Computed values

At the DFT (PBEsol) level, WMo in Imma shows a mean atomic volume of 15.5 A^3/atom.

According to DFT (LDA), Mg in Im-3m has a mean atomic volume of 21.7 A^3/atom. In experiments on Mg (P63/mmc), the volume is 23.79 Å³/atom (diffraction).

At the DFT (PBE) level, CoAg in R-3m shows a mean atomic volume of 14.6 A^3/atom.

According to SevenNet-0 (machine-learned potential), Cu2InAlO4 in R-3m has a mean atomic volume of 12.2 A^3/atom.

At the rVV10 level, Sc2Ge2Se5 in P-3m1 shows a mean atomic volume of 24.4 A^3/atom.

At the DFT (PBEsol) level, luzonite-type In0.75Ga0.25As in P-43m shows a mean atomic volume of 26.8 A^3/atom.

According to SevenNet-0 (machine-learned potential), TiWMoNi in F-43m has a mean atomic volume of 14.6 A^3/atom.

According to bond-order (force field), Cd2TeSe in Pmc21 has a mean atomic volume of 30.6 A^3/atom.